DFT results

MoSTe (Cm, No. 8), uniaxially strained by +1.5% along [001]; PBE+D3(BJ); a: 13.50 Å; unit-cell parameter b: 3.316 Å; lattice parameter c: 5.811 Å; volumetric mass density: 6.665 g/cm³; average distance from each atom to its closest neighbor: 2.504 Å; shortest center-to-vertex distance in the S coordination polyhedron: 2.398 Å
Ge2Sc2S2Te3 (Cm, No. 8), P = 6 GPa; r²SCAN; a: 12.36 Å; unit-cell parameter b: 5.543 Å; lattice parameter c: 8.711 Å; volumetric mass density: 5.331 g/cm³; average distance from each atom to its closest neighbor: 2.620 Å; shortest center-to-vertex distance in the Sc coordination polyhedron: 2.540 Å
SnGe3 (P3m1); r²SCAN; a: 4.162 Å; lattice parameter c: 6.882 Å; volumetric mass density: 5.416 g/cm³; average distance from each atom to its closest neighbor: 2.515 Å
Mo3C2 (P6_3/mmc, No. 194); r²SCAN; a: 3.095 Å; lattice parameter c: 14.69 Å; volumetric mass density: 8.500 g/cm³; average distance from each atom to its closest neighbor: 2.103 Å [expt.: a = 3.02, c = 14.7 Å (η (hexagonal), quenched from melt, 40 at.% total C, X-ray diffraction)]
NiCo3Si8 (Cmmm, No. 65), uniaxially strained by +2% along [100]; PBE; a: 7.755 Å; unit-cell parameter b: 10.62 Å; lattice parameter c: 3.788 Å; volumetric mass density: 4.899 g/cm³; average distance from each atom to its closest neighbor: 2.320 Å; shortest center-to-vertex distance in the Co coordination polyhedron: 2.316 Å
PtSSe (P3m1, No. 156); PBE+D3(BJ); a: 3.676 Å; lattice parameter c: 18.86 Å; volumetric mass density: 9.213 g/cm³; average distance from each atom to its closest neighbor: 2.456 Å; shortest center-to-vertex distance in the S coordination polyhedron: 2.419 Å; longest center-to-vertex distance in the S coordination polyhedron: 2.428 Å
BiSbSe3 (C2/m, No. 12); r²SCAN+D3(BJ); a: 14.80 Å; unit-cell parameter b: 4.009 Å; lattice parameter c: 9.649 Å; volumetric mass density: 6.614 g/cm³; average distance from each atom to its closest neighbor: 2.680 Å; angle between the a and c axes of the conventional cell: 95.44 °
Mn4Cr3KO12 (Im-3, No. 204); PBE+U; a: 7.477 Å
Zr2SrBaO6 (Amm2, No. 38), -1.5% isotropic strain within the (100) plane; PBEsol; a: 8.372 Å; unit-cell parameter b: 5.789 Å; lattice parameter c: 5.806 Å; volumetric mass density: 5.941 g/cm³; average distance from each atom to its closest neighbor: 2.225 Å; shortest center-to-vertex distance in the O coordination polyhedron: 2.048 Å
lithiophilite (lithium manganese phosphate); PBE; a: 10.54 Å; unit-cell parameter b: 6.152 Å; lattice parameter c: 4.776 Å; volumetric mass density: 3.366 g/cm³; average distance from each atom to its closest neighbor: 1.720 Å; shortest center-to-vertex distance in the P coordination polyhedron: 1.538 Å [expt.: a = 10.419, b = 6.088, c = 4.73 Å (150 K, four-circle X-ray diffraction, on the paper's own axes), density 3.34 g/cm³ (lithiophilite, specific gravity)]
NiNa2O2 (Cmc2_1, No. 36); PBE; a: 2.851 Å; unit-cell parameter b: 10.17 Å; lattice parameter c: 8.418 Å; volumetric mass density: 3.720 g/cm³; average distance from each atom to its closest neighbor: 2.076 Å; smallest separation between any nickel atom and another atom: 1.898 Å [expt.: a = 2.82, b = 10.14, c = 8.28 Å (diffraction, on the paper's own axes)]
TiO2 (titanium dioxide) (P3_121, No. 152); r²SCAN; a: 5.720 Å; lattice parameter c: 6.285 Å; volumetric mass density: 2.235 g/cm³; average distance from each atom to its closest neighbor: 1.812 Å; smallest separation between any titanium atom and another atom: 1.812 Å [expt.: TiO2 (rutile, P42/mnm): density 4.2 g/cm³]
TiZr2HfO8 (Cmmm, No. 65), -3% isotropic strain within the (001) plane; PBE; a: 6.608 Å; unit-cell parameter b: 6.637 Å; lattice parameter c: 6.508 Å; volumetric mass density: 6.246 g/cm³; average distance from each atom to its closest neighbor: 2.004 Å; shortest center-to-vertex distance in the Zr coordination polyhedron: 2.067 Å
Al3Ga (C2/m, No. 12), -3% isotropic strain within the (001) plane; PBE; a: 9.338 Å; unit-cell parameter b: 2.848 Å; lattice parameter c: 5.150 Å; volumetric mass density: 3.699 g/cm³; average distance from each atom to its closest neighbor: 2.830 Å; shortest center-to-vertex distance in the Al coordination polyhedron: 2.826 Å
GeBi2Te4, 2D sheet; PBE; a: 4.336 Å; average distance from each atom to its closest neighbor: 3.037 Å; geometric thickness (center to center of the outermost atoms): 11.33 Å; shortest center-to-vertex distance in the Te coordination polyhedron: 2.856 Å; longest center-to-vertex distance in the Te coordination polyhedron: 3.330 Å
Co3PdSi4 (R3); PBE; a: 6.389 Å; lattice parameter c: 7.957 Å; volumetric mass density: 7.005 g/cm³; average distance from each atom to its closest neighbor: 2.349 Å; shortest center-to-vertex distance in the Co coordination polyhedron: 2.337 Å; longest center-to-vertex distance in the Co coordination polyhedron: 2.818 Å
Pd3Co3FeMn (P4mm, No. 99), +0.8% isotropic strain within the (001) plane; PBE; a: 3.888 Å; lattice parameter c: 7.045 Å; volumetric mass density: 9.464 g/cm³; average distance from each atom to its closest neighbor: 2.522 Å; shortest center-to-vertex distance in the Mn coordination polyhedron: 2.641 Å; longest center-to-vertex distance in the Mn coordination polyhedron: 2.805 Å
Heusler Zn2AgAu; PBE; a: 6.362 Å; volumetric mass density: 11.24 g/cm³; average distance from each atom to its closest neighbor: 2.755 Å [expt.: a = 6.296 Å (L2_1 Cu2MnAl type, slow cooled to room temperature)]
NbTaLi2O6 (C2, No. 5), uniaxially strained by +1% along [001]; PBEsol; a: 5.042 Å; unit-cell parameter b: 9.592 Å; lattice parameter c: 5.094 Å; volumetric mass density: 5.295 g/cm³; average distance from each atom to its closest neighbor: 1.978 Å; shortest center-to-vertex distance in the O coordination polyhedron: 1.951 Å
ZrNb3O8 (Cmmm, No. 65), +2.4% isotropic strain within the (010) plane; r²SCAN; a: 7.251 Å; unit-cell parameter b: 9.830 Å; lattice parameter c: 3.625 Å; volumetric mass density: 6.400 g/cm³; average distance from each atom to its closest neighbor: 2.177 Å; shortest center-to-vertex distance in the Zr coordination polyhedron: 2.210 Å
TiMnKF7 (Cmcm, No. 63); PBE+U; a: 6.548 Å; unit-cell parameter b: 10.72 Å; lattice parameter c: 8.108 Å
AlPS2Te2 (C2, No. 5), +1.5% isotropic strain within the (001) plane; PBE+D3(BJ); a: 8.499 Å; lattice parameter c: 5.988 Å; volumetric mass density: 3.631 g/cm³; average distance from each atom to its closest neighbor: 2.248 Å; shortest center-to-vertex distance in the Te coordination polyhedron: 2.469 Å; longest center-to-vertex distance in the Te coordination polyhedron: 2.610 Å
Al5B2P7 (Imm2, No. 44); PBEsol; a: 3.631 Å; unit-cell parameter b: 25.73 Å; lattice parameter c: 5.277 Å; volumetric mass density: 2.515 g/cm³; average distance from each atom to its closest neighbor: 2.178 Å; shortest center-to-vertex distance in the B coordination polyhedron: 1.991 Å
cubic perovskite strontium stannate; PBE; a: 4.101 Å; volumetric mass density: 6.123 g/cm³; average distance from each atom to its closest neighbor: 2.220 Å; smallest separation between any tin atom and another atom: 2.051 Å [expt.: SrSnO3 (orthorhombic, Pnma): density 6.56 g/cm³ (powder, X-ray density)]